Simulation summary

Crystal & Space group & System & Theory & Remark & Result & measured \\
\hline
Mg$_{2}$CdAsP & Pmm2, orthorhombic & -1.2% uniaxial strain along [010] & PBEsol & doubtful: the average over energy may be far from the value at the Fermi level itself, and can even change the other way & density of states within about 0.4 eV of the Fermi level 0.138 states/eV per atom & - \\
Ag$_{11}$CuSn$_{4}$ & Amm2, orthorhombic & +2.4% biaxial strain in the (001) plane, other dimensions held & PBE & - & density of states within about 0.4 eV of the Fermi level 0.284 states/eV per atom; energy relative to the unstrained cell 10.41 meV/atom; mean in-plane stress, positive in tension 3.474 GPa & - \\
MnFePtPd & Pmmm, orthorhombic & - & PBEsol & doubtful: the average over energy may be far from the value at the Fermi level itself, and can even change the other way & density of states within about 0.4 eV of the Fermi level 0.823 states/eV per atom & - \\
PtTi2 & Immm & - & PBE & - & density of states within about 0.4 eV of the Fermi level 1.489 states/eV per atom; highest zone-centre vibration of the computed cell 241.0 cm⁻¹ & - \\
MnZn$_{4}$ & Im-3m, cubic & +2% uniaxial strain along [001], other dimensions held & PBE & not the ground state; doubtful & density of states within about 0.4 eV of the Fermi level 0.719 states/eV per atom & - \\
Mo$_{6}$PbS$_{8}$ Chevrel phase & - & +1.5% biaxial strain in the (0001) plane & PBEsol & doubtful & density of states within about 0.4 eV of the Fermi level 0.492 states/eV per atom & - \\
Fe$_{9}$Pt$_{2}$Ge & Cmmm, orthorhombic & -1% uniaxial strain along [100] & PBE & - & density of states within about 0.4 eV of the Fermi level 0.967 states/eV per atom; spin polarisation near the Fermi level -39.42 %; largest spin moment on one atom 2.645 μB; energy relative to the unstrained cell 0.695 meV/atom; uniaxial stress, positive in tension -1.780 GPa & - \\
WMo2VTe8 & Pm & -1% biaxial strain in the (001) plane & PBE+D3(BJ) & - & density of states within about 0.4 eV of the Fermi level 0.361 states/eV per atom; energy relative to the unstrained cell 2.471 meV/atom; mean in-plane stress, positive in tension -1.675 GPa & - \\
Ti$_{2}$TaNbCo$_{8}$ & P3m1, trigonal & - & PBE+rVV10L & - & density of states within about 0.4 eV of the Fermi level 1.470 states/eV per atom; spin polarisation near the Fermi level -11.81 %; largest spin moment on one atom 0.817 μB & - \\
Ta3SnS6 & P63/mcm & -2% biaxial strain in the (0001) plane & revPBE & - & density of states within about 0.4 eV of the Fermi level 0.272 states/eV per atom & - \\
MoSi$_{3}$C$_{4}$ & Cm, monoclinic & -1% uniaxial strain along [001] & GFN1-xTB (tight binding) & doubtful: the average over energy may be far from the value at the Fermi level itself, and can even change the other way & density of states within about 0.4 eV of the Fermi level 0.205 states/eV per atom & - \\
CdSnS$_{2}$ & I4/mcm, tetragonal & - & PBEsol & - & density of states within about 0.4 eV of the Fermi level 0.342 states/eV per atom & - \\
TiSSe & P-6m2 & P-6m2 order with 0% unlike pairs & rev-vdW-DF2 & - & density of states within about 0.4 eV of the Fermi level 0.402 states/eV per atom & - \\
Zr$_{6}$CN$_{5}$ & P2/m, monoclinic & +3.6% uniaxial strain along [100], other dimensions held & r2SCAN & - & density of states within about 0.4 eV of the Fermi level 0.303 states/eV per atom; energy relative to the unstrained cell 21.13 meV/atom; uniaxial stress, positive in tension 15.01 GPa & - \\
WAl$_{4}$ & Cm, monoclinic & +0.5% uniaxial strain along [001] & r2SCAN & - & density of states within about 0.4 eV of the Fermi level 0.258 states/eV per atom & - \\
Li$_{8}$VO$_{6}$ & R-3, rhombohedral & at 2.5 GPa & r2SCAN & - & density of states within about 0.4 eV of the Fermi level 0.191 states/eV per atom; spin polarisation near the Fermi level 100 %; largest spin moment on one atom 1.003 μB & - \\
AuAg$_{9}$In$_{2}$ & Cmmm, orthorhombic & - & optB88-vdW & - & density of states within about 0.4 eV of the Fermi level 0.289 states/eV per atom & - \\
NbNiSi & F-43m, cubic & - & PBE & doubtful & density of states within about 0.4 eV of the Fermi level 0.858 states/eV per atom & - \\
CrNbS$_{2}$O$_{10}$ & P4, tetragonal & - & LAK & doubtful & density of states within about 0.4 eV of the Fermi level 0.157 states/eV per atom; spin polarisation near the Fermi level 13.10 % & - \\
TiNb$_{3}$Ir$_{8}$ & P-4m2, tetragonal & - & optB88-vdW & - & density of states within about 0.4 eV of the Fermi level 1.248 states/eV per atom & - \\
Ga$_{7}$PSb$_{6}$ & R3m, rhombohedral & - & PW91 & - & density of states within about 0.4 eV of the Fermi level 0.042 states/eV per atom & - \\
ZrSn$_{3}$Se$_{8}$ & R-3m, rhombohedral & - & PBE & doubtful & density of states within about 0.4 eV of the Fermi level 0.248 states/eV per atom & - \\
BeVMn & Ama2, orthorhombic & - & LDA & - & density of states within about 0.4 eV of the Fermi level 0.850 states/eV per atom & - \\
PdNiSi$_{2}$ & P2$_{1}$/m, monoclinic & +1.5% biaxial strain in the (001) plane & revPBE & - & density of states within about 0.4 eV of the Fermi level 0.291 states/eV per atom & - \\
Co$_{8}$Si$_{3}$Ge & Pm, monoclinic & no spin & LDA & - & density of states within about 0.4 eV of the Fermi level 1.077 states/eV per atom & - \\
V$_{4}$GaS$_{8}$ & F-43m, cubic & - & SCAN & - & density of states within about 0.4 eV of the Fermi level 0.323 states/eV per atom; spin polarisation near the Fermi level -26.17 %; largest spin moment on one atom 1.310 μB & V4GaS8 (R3m): ordered moment = 0.3 μB (for V, the larger of two sites' moments, at 1.5 K, by neutron diffraction, on a powder) \\
ZrMo$_{3}$Te$_{8}$ & Pm, monoclinic & +1.2% uniaxial strain along [001] & r2SCAN & - & density of states within about 0.4 eV of the Fermi level 0.481 states/eV per atom & - \\
In4ScSbAs5N & P3m1 & on the lattice of In4ScAlAs5N & PBEsol & - & density of states within about 0.4 eV of the Fermi level 0.269 states/eV per atom & - \\
HfZrNb$_{2}$Se$_{8}$ & P2/m, monoclinic & - & BLYP & - & density of states within about 0.4 eV of the Fermi level 0.763 states/eV per atom & - \\
Ta$_{2}$C & Pbcn, orthorhombic & - & PBE & - & density of states within about 0.4 eV of the Fermi level 0.358 states/eV per atom & - \\
Nb$_{4}$C$_{3}$Si MAX phase & - & +3.6% shear strain between [0001] and [1-100] & WC & - & density of states within about 0.4 eV of the Fermi level 0.434 states/eV per atom & - \\
WReO$_{6}$ & Fm-3m, cubic & - & PBEsol & - & density of states within about 0.4 eV of the Fermi level 0.156 states/eV per atom; energy relative to the P4/mmm structure -2.73 meV/atom & - \\